First-principles data

DFT (LDA) gives Sn₅Si₄C₃ [Cm] (remark: doubtful: it includes the strain energy of another functional's geometry) a heat of formation of 0.52 eV atom⁻¹. DFT (PBE) gives fluorite-type lead difluoride a heat of formation of -2.36 eV atom⁻¹. Experiment gives it a formation enthalpy of -2.336 eV/atom (β, 298 K). PET-OMat-S (machine-learned potential) predicts that B2 HfCo [Pm-3m] has a heat of formation of -0.40 eV atom⁻¹. When it is measured, the formation enthalpy is -85.7 kJ/mol (by direct synthesis calorimetry). revPBE gives GaInO₃ [R3̄] (remark: doubtful: it includes the strain energy of another functional's geometry) a heat of formation of -1.48 eV atom⁻¹. DFT (PBE) gives Ge₂SbAsTe₅ [P3m1] (remark: doubtful: it includes the strain energy of another functional's geometry) a heat of formation of -0.07 eV atom⁻¹. PBE+D3(BJ) predicts that In₃AlGa₂S₃Se₃ [Cm] has a heat of formation of -0.58 eV atom⁻¹. PW91 gives Cu2Ga2S3Se [C2] (remark: doubtful: it includes the strain energy of another functional's geometry) a heat of formation of -0.56 eV atom⁻¹. MACE-MPA-0+D3(BJ) (machine-learned potential) gives Al6Sb4AsP [C222] a heat of formation of -0.18 eV atom⁻¹. DFT (PBEsol) predicts that Cu₂Ti₃TeP₆O₂₄ [R3] has a heat of formation of -2.20 eV atom⁻¹. DFT (LDA) gives CaAg₂P₂ [I4/mmm] (remark: doubtful: it includes the strain energy of another functional's geometry) a heat of formation of -0.43 eV atom⁻¹. DFT (LDA) gives SrMg3 [P63/mmc] a heat of formation of -0.05 eV atom⁻¹. MACE-MPA-0 (machine-learned potential) predicts that strontium hafnium oxide (SrHfO₃) [Imma] has a heat of formation of -3.56 eV atom⁻¹. Experimentally, SrHfO3 (monoclinic) has a formation enthalpy of -1783.6 kJ/mol (298 K). DFT (LDA) gives Sr₂Pd₂In [C2/c] a heat of formation of -0.72 eV atom⁻¹. DFT (PBEsol) gives Al₃In₃SbAs₄P [Cm] a heat of formation of -0.27 eV atom⁻¹. DFT (r2SCAN) predicts that Na₂Se₂S [Cmc2₁] has a heat of formation of -0.77 eV atom⁻¹. MACE-MPA-0 (machine-learned potential) predicts that ordered Sn₀.₅Ge₀.₅Se [Pmc2₁] (remark: doubtful: it includes the strain energy of another functional's geometry) has a heat of formation of -0.33 eV atom⁻¹.